Computed values

Within DFT (LDA), a two-dimensional crystal of platinum disulfide in #164 (2 layers thick) is found to have an electron affinity (EA) of 4.9 eV.
Within DFT-HSE06, wurtzite indium nitride(10-10) (12.3-Å-thick slab) is found to have a theoretical energy gap of 0.9 eV. In the lab, bulk InN (P63mc) shows a band gap of 0.7 eV (photoluminescence).
Within DFT-PBEsol, cubic cadmium telluride(110) (16.1-Å-thick slab) is found to have an IP of 5.2 eV. Experimentally, it has an ionisation energy of 5.78 eV ((110) face, photothreshold).
Within DFT-PBEsol, the (11-20) surface of In3GaP4 in R3m (10.2 Å film) is found to have a γ_surf of 0.7 J/m2.
The Cu_i× defect in wurtzite magnesium telluride in #186 (-0.75% biaxial strain in the (0001) plane, 36-atom supercell) was studied in DFT-PBE, where its largest host-atom relaxation distance equals 0.065 Å.
The Cl_Se defect in ordered MoSe0.5Te1.5 in #187 (substitution level 1/6) was studied in PET-OMat-S (machine-learned potential) (remark: doubtful: it includes the strain energy of another functional's geometry), where its substitution energy equals 0.3 eV.
α-germanium telluride(11-20) in #160 (12.5-Å-thick slab) was studied in HSE06@PBE, where its IP equals 4.8 eV.
Within DFT-PBE, ScGaO3(100) in #12 (12.7-Å-thick slab) is found to have an electron affinity (EA) of 3.1 eV.